Co8P8Te5Se3 (space group P1), -3% biaxial strain in the (001) plane
functional: TPSSh
calculated Eg^dir: 1.195 eV

SiO2 (space group P6322), -2.4% uniaxial strain along [11-20]
functional: DSH
calculated Eg^dir: 10.65 eV
median optical transition energy: 19.22 eV
measured: unstrained SiO2 (P42/mnm): optical gap = 8.75 eV (single crystal, 290 K, optical absorption threshold)

ZnSiO3 (space group R32), -1% biaxial strain in the (0001) plane
functional: HSE06@PBE
calculated Eg^dir: 5.841 eV

Pb2MgZnS4 (lead magnesium zinc sulfide) (space group Pm)
functional: DFT-LDA
calculated Eg^dir: 1.969 eV

GaLiNaSbS4 (space group P2/m)
functional: revPBE0
calculated Eg^dir: 2.333 eV

Tl2HgSnS4 (space group C2)
functional: HSE
calculated Eg^dir: 2.318 eV
hole effective mass (harmonic mean over directions): 0.617 m_0

Cd4MgS3Se2 (space group R3m)
functional: HSE
calculated Eg^dir: 1.941 eV

Au2Bi2O2SSe (space group P4mm)
functional: revM11
calculated Eg^dir: 5.641 eV